crystal, space group, system, lab value, functional, result
α-AuO₂F₆, -, at a pressure of 4.5 GPa, -, r2SCAN+D3(BJ), longest distance from O to its first shell of neighbours 1.163 Å; change in volume -11.05 %
cubic SrTiO₃, -, "+2% strain along the [001] axis, no transverse cell relaxation", "SrTiO3 (Pm-3m): electron mass = 1.8 mₑ (roughly, a density-of-states mass, at light doping, below 9 K, from the electronic specific heat, on Nb-doped single crystals)", r2SCAN, mean electron mass 0.62 electron masses
ZrCl₄, P2/c, uniaxial [010] strain of -3%, -, MACE-MPA-0+D3(BJ) (machine-learned potential), "energy relative to the unstrained cell 1.562 meV/atom; uniaxial stress, positive in tension -0.614 GPa"
MoGa₄, Immm, -, -, PBEsol, volume 16.8 Å³ per atom